DFT results

Task: estimate the PBE result for B2 SrCd.
Answer: elastic constant C44 19.92 GPa, Drude plasma energy (mean over directions) 4.786 eV, resistivity times mean free path, ρλ (mean over directions) 14.84 10⁻¹⁶ Ω m², Poisson's ratio (Hill average) 0.236, longitudinal speed of sound in a polycrystal 3.050 km/s and transverse speed of sound in a polycrystal 1.793 km/s

Task: estimate the PBEsol result for VRuSi in F-43m.
Answer: elastic constant C44 47.45 GPa, Poisson's ratio (Hill average) 0.407, longitudinal speed of sound in a polycrystal 6.173 km/s, transverse speed of sound in a polycrystal 2.440 km/s and elastic Debye temperature 333.0 K

Q: What does PET-MAD-S 1.6 (machine-learned potential) give for RuWN in P4/nmm?
A: The elastic constant C44 is 59.58 GPa, the Poisson's ratio (Hill average) is 0.341, the longitudinal speed of sound in a polycrystal is 5.871 km/s, the transverse speed of sound in a polycrystal is 2.884 km/s and the elastic Debye temperature is 427.4 K.

Task: estimate the PBEsol result for 2H-Ge.
Answer: elastic constant C44 38.25 GPa, Poisson's ratio (Hill average) 0.217, Vickers hardness (empirical estimate) 6.963 GPa, longitudinal speed of sound in a polycrystal 4.909 km/s, transverse speed of sound in a polycrystal 2.952 km/s and elastic Debye temperature 342.8 K
As measured, Ge (Fd-3m) has a Poisson's ratio of 0.28, a Knoop hardness of 7.65 GPa and a longitudinal speed of sound of 5.18 km/s (293 K). As measured, Ge (cubic, Fd-3m) has a transverse speed of sound of 3.2 km/s. As measured, Ge (diamond, Fd-3m) has a Debye temperature of 360 K (mean value).

Q: What does PET-OMAD-S (machine-learned potential) give for SrZn2As2 in P-3m1?
A: The elastic constant C44 is 29.80 GPa, the Poisson's ratio (Hill average) is 0.249, the longitudinal speed of sound in a polycrystal is 4.308 km/s, the transverse speed of sound in a polycrystal is 2.491 km/s and the elastic Debye temperature is 294.6 K.

Q: What does PET-OMAD-S (machine-learned potential) give for W2AlN in P63/mmc?
A: The elastic constant C44 is 94.89 GPa, the Poisson's ratio (Hill average) is 0.330, the longitudinal speed of sound in a polycrystal is 5.283 km/s, the transverse speed of sound in a polycrystal is 2.660 km/s and the elastic Debye temperature is 381.3 K.

Task: estimate the PBEsol result for fluorite-type CoSi2.
Answer: elastic constant C44 93.05 GPa, Poisson's ratio (Hill average) 0.334, longitudinal speed of sound in a polycrystal 7.568 km/s, transverse speed of sound in a polycrystal 3.782 km/s and elastic Debye temperature 544.4 K
In experiments on it, the C44 is 84 GPa (single crystal, 298 K, ultrasonic) and the Debye temperature is 510 K.

Q: What does PBEsol give for ordered Hg0.5Zn0.5Se in P3m1?
A: The elastic constant C44 is 16.81 GPa, the Poisson's ratio (Hill average) is 0.348, the longitudinal speed of sound in a polycrystal is 3.418 km/s, the transverse speed of sound in a polycrystal is 1.648 km/s and the elastic Debye temperature is 187.2 K.